DFT results

With vdW-DF-cx, we obtain for zinc-blende GaN (F-43m) a G_H of 105.0 GPa, an isotropic Young's modulus in the Voigt–Reuss–Hill (VRH) scheme of 265.1 GPa, a single-crystal elastic constant C11 of 267.1 GPa, a single-crystal elastic constant C12 of 145.6 GPa and a single-crystal elastic constant C44 of 151.4 GPa. Experimentally, it has a C11 of 285 GPa (4.7 K, picosecond acoustics). Experimentally, GaN (F-43m) has a Young's modulus of 293 GPa (film, Berkovich nanoindentation), a C12 of 149 GPa (film, 515 nm, 295 K, surface Brillouin scattering) and a C44 of 157.7 GPa (film, 515 nm, 295 K, surface Brillouin scattering). Experimentally, GaN (P63mc) has a shear modulus of 123 GPa (isotropic average of measured elastic constants).

Calculations on CsRbMg2I6 (P-6m2) with PET-MAD-S 1.6+D3(BJ) (machine-learned potential) yield a formation energy of -1.7 eV atom⁻¹.

Calculations on Mg2CdZnO4 (Pm) with GGA-PBE yield a m_e* of 0.25 m_e.

Calculations on K2Sn2AsSb (P3m1) (-1% uniaxial strain parallel to [1-100]) with GGA-PBE (remark: doubtful: the gap is so narrow that the bands may be inverted) yield a m_e* of 0.42 m_e.

With GGA-PBEsol, we obtain for hexagonal MoP (under an applied pressure of 10 GPa) (remark: without LO-TO splitting) a highest phonon wavenumber at q = 0 (without LO–TO splitting) of 442 cm-1. In experiments on MoP (P-6m2) at ambient pressure, the highest zone-centre phonon is 409 cm⁻¹ (single crystal, Raman at room temperature).

With GGA-PBEsol, we obtain for Ag2Cu2PCl (P4mm) a mean density of states in a window of roughly ±0.2 eV centred on E_F of 0.146 states/eV per atom.

With PBEsol+D3(BJ), we obtain for Bi2Te2S (R-3m) (under biaxial strain of +2.4% in the (0001) plane) a cell volume per atom of 30 Å^3/atom. In the lab, unstrained Bi2Te2S (R-3m) shows a volume of 32.48 Å³/atom (diffraction).

With MACE-MPA-0 (machine-learned potential), we obtain for Ga2NP (R3m) a cell volume per atom of 16 Å^3/atom.

Calculations on TiVO4 (I-4m2) (under biaxial strain of +0.75% in the (110) plane) with GGA-PBE yield a magnetic moment per atom of 0.2 μB/atom.

Calculations on TiTaC2 (R-3m) with GGA-PBEsol yield a total DOS at the Fermi energy of 0.298 states/eV per atom and an average v_F of 7.303 10⁵ m/s.

With rev-vdW-DF2, we obtain for MgSnO2 (Pmm2) a formation energy of -1.9 eV atom⁻¹.

With GGA-PBE, we obtain for Co3Pd (P-6m2) a magnetic moment per atom of 1.3 μB/atom.

With r²SCAN, we obtain for Ti3Si5C8 (P-4) (on the lattice of Zr3Si5C8) (remark: doubtful) a hole conductivity effective mass (directional harmonic mean) of 2.100 m_e.

Calculations on Ti7V (P-6m2) with DFT-LDA yield a mean density of states in a window of roughly ±0.2 eV centred on E_F of 1.369 states/eV per atom.

With GGA-PBEsol, we obtain for ScInN2 (P4/mmm) a wavenumber of the lowest-lying optical phonon at the Brillouin zone centre (negative if imaginary) of 150.5 cm-1.

With PBE0, we obtain for CdTe a calculated smallest valence-to-conduction band gap at the same k-point of 1.968 eV. In experiments on CdTe (F-43m), the band gap is 1.45 eV (298 K).

Calculations on In8Te2Se5S (P3m1) with PET-MAD-S 1.6+D3(BJ) (machine-learned potential) yield a single-crystal elastic constant C44 of 8.86 GPa.

Calculations on zinc-blende CdS (F-43m) with GGA-PBE yield a cell volume per atom of 26 Å^3/atom. As measured, it has a volume of 24.81 Å³/atom (diffraction).

Calculations on V2Cr2O3F9 (C2) with r²SCAN yield a magnetic moment per atom of 0.4 μB/atom.

Calculations on Nb3AsP2 (Cm) (Cm configuration, 50% heteroatomic pairs) with GGA-PBEsol yield a formation energy of -1.0 eV atom⁻¹.

With SevenNet-l3i5 (machine-learned potential), we obtain for Sr4AuInN2 (Amm2) (+1.2% uniaxial strain along [100]) an E_strain of 0.623 meV per atom and a σ (uniaxial, tension positive) of 0.651 GPa.

With GGA-PBEsol, we obtain for β-Si3N4 (under an applied pressure of 2.5 GPa) (remark: without LO-TO splitting) a highest phonon wavenumber at q = 0 (without LO–TO splitting) of 1055 cm-1. As measured, Si3N4 (P63/m) at ambient pressure has a highest zone-centre phonon of 1047 cm⁻¹ (Raman).

Calculations on Ga2AlP3 (Imm2) with GGA-PBEsol (remark: without LO-TO splitting) yield a highest phonon wavenumber at q = 0 (without LO–TO splitting) of 434 cm-1.

With r²SCAN+D3(BJ), we obtain for SnReS2Se2 (P3m1) (-3% biaxial strain in the (0001) plane) a calculated E_g of 0.0 eV.